DFT results

Li$_4$In$_3$GaSe$_8$ (R3m), -0.5% isotropic strain within the (0001) plane
functional: GGA-PBE
lattice strain Δd/d$_0$ of the (0001) planes: 0.358 %

B1 GaN
functional: GGA-PBE
energy relative to wurtzite: 478.7 meV/atom

Li$_2$IrO$_3$ (C2/m), [001] axis strained uniaxially by +3%
functional: GGA-PBEsol
maximum local spin moment: 0.549 Bohr magnetons
E$_{strain}$: 1.228 meV/atom
tension-positive uniaxial stress: 1.101 GPa
lab value: Li2IrO3 (Fddd): ordered moment 0.47 μB (for Ir, for a moment that rotates on an ellipse, at 5.6 K, by neutron diffraction, on a powder)

PbAl$_2$HfO$_6$ (P4/mmm), P = 6 GPa
functional: RPBE
calculated minimum direct band gap: 3.055 eV

WMoN$_2$ (Pmm2), -1.5% [001] uniaxial strain, lateral dimensions fixed
functional: GGA-PBE
D(E) averaged from about 0.2 eV below to about 0.2 eV above E$_F$: 0.522 states/eV per atom
mean Fermi velocity ⟨v$_F$⟩: 5.462 10⁵ m/s
E$_{strain}$: 4.642 meV/atom
tension-positive uniaxial stress: -9.591 GPa

SiGe$_5$N$_8$ (Pm)
functional: GGA-PBE
distance from germanium to the closest atom in its first coordination shell: 1.845 Å
maximum first-shell bond length around germanium: 1.896 Å

HfTiO4 (Pmn21), -1.5% uniaxial strain along [010]
functional: GGA-PBEsol
lattice constant a: 3.877 Å
cell length b: 6.115 Å
lattice parameter c: 9.352 Å
ρ: 4.350 g/cm^3
⟨d$_{NN}$⟩: 1.881 Å
distance from hafnium to the closest atom in its first coordination shell: 1.940 Å
lab value: unstrained HfTiO4 (Pbcn): density 7.21 g/cm³

AgCl (I4$_1$/amd)
functional: GGA-PBEsol
calculated VBM–CBM gap: 1.93 eV
lab value: AgCl (phase not stated): band gap 3.2 eV (50 K)